formula, space group, case, functional, result, expt.
AuCuI4RbTl, "C2, #5", "+1% uniaxial strain along [100], other dimensions held", DFT-r2SCAN, lowest optical phonon at the zone centre (negative if imaginary) 19.11 cm⁻¹, -
As4Ga4HgS, "R3m, #160", -, DFT-r2SCAN, lowest optical phonon at the zone centre (negative if imaginary) 26.13 cm⁻¹, -
F6RhZn, "R-3, #148", +2.4% biaxial strain in the (0001) plane, SevenNet-0 (machine-learned potential), lowest optical phonon at the zone centre (negative if imaginary) 94.29 cm⁻¹, -
O3SnZn, "Amm2, #38", on the lattice of ZnGeO3, DFT-r2SCAN, lowest optical phonon at the zone centre (negative if imaginary) -168.5 cm⁻¹, -
O8PbSiSn2, "Cmmm, #65", -, PET-OMAD-S (machine-learned potential), lowest optical phonon at the zone centre (negative if imaginary) 45.46 cm⁻¹, -
Li2BiIO6, Fm-3m, -, DFT (LDA), lowest optical phonon at the zone centre (negative if imaginary) -228.6 cm⁻¹, -
ordered Si0.5Ge0.5Cl2, "Pmn2_1, #31", +3% biaxial strain in the (100) plane, DFT (LDA), lowest optical phonon at the zone centre (negative if imaginary) 15.66 cm⁻¹, -
AlNbW10, "P-1, #2", -, DFT-PBEsol, lowest optical phonon at the zone centre (negative if imaginary) 131.6 cm⁻¹, -
Ga2In2S3Se, "R3m, #160", +2% biaxial strain in the (0001) plane, r2SCAN+D3(BJ), lowest optical phonon at the zone centre (negative if imaginary) 21.41 cm⁻¹, -
F6RhSb, "R-3, #148", -, DFT-r2SCAN, lowest optical phonon at the zone centre (negative if imaginary) 117.6 cm⁻¹, -
AlBP2, Pmn21, -, DFT-r2SCAN, lowest optical phonon at the zone centre (negative if imaginary) 111.3 cm⁻¹; mean lattice thermal conductivity at 300 K 69.69 W/(m K); mean lattice thermal conductivity at 300 K with a single isotope of each element 70.61 W/(m K), -
ZrMo2O8, C2/c, -1% uniaxial strain along [100], DFT-PBEsol, lowest optical phonon at the zone centre (negative if imaginary) 65.95 cm⁻¹; mean electronic relative permittivity 4.932; long-wavelength refractive index (mean over directions) 2.221, -
Sn2CN4, Aea2, -, DFT-r2SCAN, lowest optical phonon at the zone centre (negative if imaginary) 39.17 cm⁻¹; mean electronic relative permittivity 4.056; long-wavelength refractive index (mean over directions) 2.014, -
GeNbSiTa, "Pmm2, #25", -, HSE03, lowest optical phonon at the zone centre (negative if imaginary) 131.6 cm⁻¹, -
GeMg2O4, "Cmc2_1, #36", at 5 GPa, DFT-PBEsol, lowest optical phonon at the zone centre (negative if imaginary) 70.35 cm⁻¹; mean electronic relative permittivity 3.666; long-wavelength refractive index (mean over directions) 1.915, "GeMg2O4 (Fd-3m) at ambient pressure: refractive index = 1.769 (powder, at 589 nm, grain immersion in white light)"
Mo4TaZr, "F-43m, #216", on the lattice of HfZrMo4, DFT-HSE06, lowest optical phonon at the zone centre (negative if imaginary) 127.2 cm⁻¹, -